Simulation summary

Formula, Symmetry, Case, Method, Remark, Result, measured
molybdenum(IV) oxide (MoO₂), Pa3̄, -, DFT-HSE06, -, largest spin moment on one atom 1.933 μB, -
Cu₂Ni₃Co₃Nb₄, Pm, lattice parameters set to Nb₄Co₃Ni₃Al₂ values, DFT-HSE06, -, calculated band gap 0.00 eV, -
MgZn₂La₄, R3̄m, -, r2SCAN+SOC, -, formation energy -0.16 eV per atom, -
Pd₅CrAs, P4/mmm, -, PBEsol+DMFT, not the ground state, largest lasting moment of a d shell in the paramagnet 4.230 μB; largest instantaneous moment of a d shell 4.337 μB, -
C₁₆H₁₁BrO, P2₁/c, at 2 GPa, HSE06+D3, -, calculated smallest direct gap 2.578 eV; hole mass (harmonic mean over directions) 2.873 m_e, -
hexagonal chromium disilicide, -, uniaxial strain ε = +1% along [0001], DFT-HSE06, -, calculated band gap 1.24 eV, unstrained CrSi2 (P6222): band gap 0.35 eV
SnGeCSi₅, P222, uniaxial strain ε = -3% along [001], DFT-HSE06, -, density of states within about 0.2 eV of the Fermi level 0.046 states/eV per atom, -
uranium diantimonide (USb₂), P4/nmm, -, rVV10, -, magnetic moment 0.00 μB per atom, -
layered perovskite MoSr₂O₄, -, uniaxial strain ε = +1% along [001], CHGNet 0.3.0 (machine-learned potential), -, "energy relative to the unstrained cell 0.535 meV/atom; uniaxial stress, positive in tension 1.172 GPa", -
CuS₂O₇, P1̄, lattice parameters set to CdS₂O₇ values, DFT-r2SCAN, -, magnetic moment 0.10 μB per atom, -
BiYTl₂S₄, P2/m, "P2/m ordering, 46% unlike pairs", DFT-HSE06, -, calculated band gap 1.26 eV, -
Ga₂ZnGd₉, Cmmm, -, DFT-PBEsol, -, lowest optical phonon at the zone centre (negative if imaginary) 55.03 cm⁻¹, -
GaZnHf, P6₃/mmc, -, DFT (LDA), -, density of states within about 0.2 eV of the Fermi level 0.363 states/eV per atom, -
BaCaRh4In2, P2/m, -, DFT-r2SCAN, -, calculated band gap 0.00 eV, -
Sn₄NbS₆Se₄, P3m1, -, optB88-vdW, -, volume 24.3 Å³ per atom, -
Cu₃Sr₂O₅, Immm, under +2.25% shear between [010] and [001], DFT-r2SCAN, -, mean distance to the nearest neighbour 2.076 Å; shortest distance from O to its first shell of neighbours 1.921 Å; longest distance from O to its first shell of neighbours 2.133 Å, -